{"compound": "WNb5Al2", "space_group": "P-4m2", "method": "HSE06 hybrid DFT", "V/N [Å³/atom]": 16.9}
{"compound": "Co6PtNi", "space_group": "C2/m, monoclinic", "system": "+2.4% uniaxial strain along [100]", "method": "PET-OMat-S (machine-learned potential)", "V/N [Å³/atom]": 11.6}
{"compound": "Ir7Fe2", "space_group": "P-31m, trigonal", "method": "HSE06 hybrid DFT", "remark": "not the ground state; doubtful", "V/N [Å³/atom]": 13.9}
{"compound": "LiSeAsO", "space_group": "Cm, monoclinic", "method": "DFT (PBEsol)", "V/N [Å³/atom]": 18.3}
{"compound": "rhombohedral V2O3", "method": "DFT (PBEsol)", "remark": "doubtful", "V/N [Å³/atom]": 9.4, "experiment": "volume = 9.91 Å³/atom (diffraction)"}
{"compound": "ordered MgS0.5Te0.5", "space_group": "R3m, rhombohedral", "method": "DFT (PBEsol)", "V/N [Å³/atom]": 27.5}
{"compound": "Ti3ZrC3", "space_group": "Cmcm", "method": "r2SCAN meta-GGA", "V/N [Å³/atom]": 12.3}
{"compound": "Cu2ZnGeS3Te", "space_group": "Aem2, orthorhombic", "method": "PET-OMat-S (machine-learned potential)", "V/N [Å³/atom]": 21.1}
{"compound": "Mn5ZnGa4", "space_group": "P4/mmm, tetragonal", "method": "SevenNet-0 (machine-learned potential)", "V/N [Å³/atom]": 13.4}
{"compound": "ordered Hf0.5Ti0.5Zr2Si2", "space_group": "P4/m, tetragonal", "method": "r2SCAN meta-GGA", "V/N [Å³/atom]": 18.1}
{"compound": "Tl2Ni3Se4", "space_group": "Fmmm, orthorhombic", "method": "optB88-vdW", "V/N [Å³/atom]": 23.1}
{"compound": "FeRu3Al12", "space_group": "Amm2, orthorhombic", "system": "-1.5% biaxial strain in the (001) plane", "method": "SG4", "V/N [Å³/atom]": 16.3}